First-principles data

At the revPBE level, Nb₃W₃C₅ [#8] shows a DOS within ~0.4 eV of EF of 0.402 states/eV per atom.
According to GGA-PBE, sinoite (Si₂N₂O) has a lattice constant a of 8.964 angstrom, a unit-cell parameter b of 5.547 angstrom and a cell parameter along the c axis of 4.896 angstrom. When Si2N2O (Cmc21) is measured, a = 8.872, b = 5.492, c = 4.849 Å (diffraction, on the paper's own axes).
According to rev-vdW-DF2, Bi substituting for Se (next to 3 Zr) in ZrMoSe2Te2 [P3m1] (1 in 8) has an energy of substitution of 2.28 eV.
At the r2SCAN meta-GGA level, the ScGaN₂ (112̄0) surface [#156] (8.4 Å film) shows a valence band maximum below the vacuum level of 4.47 eV.
At the r2SCAN meta-GGA level, a neutral S vacancy in a sheet of Ga4Se3S (32-atom cell) shows a separation of the outermost nuclei along the surface normal of 4.938 angstrom, an average outward displacement of the defect's nearest neighbors of -0.215 angstrom and a largest displacement magnitude among host-lattice atoms of 0.465 angstrom.
At the MACE-MPA-0 (machine-learned potential) level, Ni4Si3Ge [Pm] shows a bulk modulus of 157 GPa.
At the HSE06 hybrid DFT level, a sheet of BaSnF4 [P4/nmm] (2 layers) (remark: doubtful: the step to a band edge, which was taken from another method's bands, may not hold here) shows a calculated electronic band gap of 4.37 eV.
At the GGA-PBEsol level, Al6As3SbP2 [Cm] shows a Hill shear modulus of 39.13 GPa, a Hill Young's modulus EH of 99.58 GPa, a highest zone-center phonon frequency of the computed cell of 421.0 cm^-1 and a mixing energy relative to Al₂AsSb and Al₂AsP in the R3m structure of 0.225 meV atom⁻¹.
According to PBE+D3, the In₃Al₂As₄Sb (112̄0) surface [#160] (4.3 Å film) (remark: doubtful: it includes the strain energy of another functional's geometry) has a surface energy of 0.54 J/m^2.
At the r2SCAN meta-GGA level, LiAgS [#139] shows a highest zone-center phonon frequency of the computed cell of 459.9 cm^-1.
According to PBE+D3(BJ), a neutral Nb vacancy in NbWS₂Se₂ [#187] (24-atom cell) has an average outward displacement of the defect's nearest neighbors of -0.018 angstrom and a largest displacement magnitude among host-lattice atoms of 0.054 angstrom.
According to GGA-PBEsol, the ZrTiSi₂ (100) surface [#11] (10.3 Å film) has a DOS within ~0.2 eV of EF of 0.576 states/eV per atom.
At the GGA-PBEsol level, CdHg3Te4 [P-43m] shows an atomic volume of 34.7 Å3/atom.
At the GGA-PBEsol level, Ga at the Al position in In₅AlP₅As [#156] (1 in 4) shows a lattice constant a of 4.132 angstrom, a cell parameter along the c axis of 20.25 angstrom, an average distance from the dopant site to its 4 nearest neighbors of 2.448 angstrom and a change in cell volume per atom of 0.009 %.
According to GGA-PBEsol, the Li₂LuBiS₄ (010) surface [#12] (7.7 Å film) has a calculated smallest direct gap of 2.349 eV.
At the MACE-MPA-0 (machine-learned potential) level, cubic SrZrO₃ shows an atomic volume of 14.8 Å3/atom. Experiment gives SrZrO3 (Pnma) a volume of 13.79 Å³/atom (diffraction).
At the r²SCAN+rVV10 level, Cl at the O position (next to 3 Sn) in HfSnO₄ [#164] (1 in 16) (remark: doubtful: it includes the strain energy of another functional's geometry) shows an energy of substitution of 2.68 eV.
According to GGA-PBEsol, the CSi₂ (100) surface [#74] (7.7 Å film) has a surface energy of 1.35 J/m^2.
At the GGA-PBE level, Li₂AgF₄ [#15] (remark: doubtful: the average over energy may be far from the value at the Fermi level itself, and can even change the other way) shows a DOS within ~0.4 eV of EF of 0.378 states/eV per atom.
According to GFN1-xTB (tight binding), Cu₄I₃Br [#215] has an electron effective mass m* of 0.20 m₀.
At the WC level, the TaNbC₂ (110) surface [#123] (11.1 Å film) (remark: doubtful: it includes the strain energy of another functional's geometry) shows a surface energy of 1.77 J/m^2.
At the GGA-PBE level, the NiFe (101̄0) surface [#166] (5.8 Å film) shows a DOS within ~0.2 eV of EF of 1.171 states/eV per atom, a near-EF spin polarization of -73.25 % and a maximum spin magnetic moment on a single atom of 2.904 Bohr magnetons.
At the BLYP level, the hcp Zr (112̄0) surface (6.4 Å film) (remark: doubtful: the cells may differ in a second way, such as a distortion that only some of them made, so their differences needn't come from the stated change) shows a WF of 2.96 eV. As measured, Zr (P63/mmc) has a work function of 4.05 eV (photoelectric measurement).
According to PET-MAD-S 1.6+D3(BJ) (machine-learned potential), TiBr₃Cl [#3] has a formation energy of -1.64 eV atom⁻¹.
At the HSE06@PBE level, the Li₂BiNbO₆ (112̄0) surface [#148] (7.7 Å film) shows an E_vac − E_CBM of 5.64 eV.
According to r2SCAN meta-GGA, La substituting for Ba in Ba2GaTaO6 [Fm-3m] (1 in 8) has a lattice constant a of 8.053 angstrom, an average distance from the dopant site to its 12 nearest neighbors of 2.772 angstrom and a change in cell volume per atom of -0.655 %.
According to DFT-LDA, Ag at the Pb position (site 2 of 2) in Pb₃ZrTi₂O₉ [#25] (1 in 6) (remark: doubtful: it includes the strain energy of another functional's geometry) has an energy of substitution of 3.46 eV.
According to GLLB-SC, Be₄Te₃Se [#215] has a harmonic mean of the directional hole effective masses of 0.312 m₀.
According to GGA-PBEsol, the (001) surface of MnP-type PdSi [Pnma] (9.1 Å film) has a surface energy of 1.81 J/m^2.
At the DFT-LDA level, SnGe₄Se₂Te₃ [#8] (remark: doubtful: the gap is so narrow that the bands may be inverted) shows an electron effective mass m* of 0.11 m₀.
According to DFT-LDA, a (010)-oriented slab of Hg₂ZnTe₃ (about 13 Å thick ({110} on the underlying cubic axes)) has an E_vac − E_CBM of 4.46 eV.
At the PBE+D3(BJ) level, an isolated sheet of GaTeCl [#58] (3 layers) shows an E_vac − E_CBM of 4.29 eV.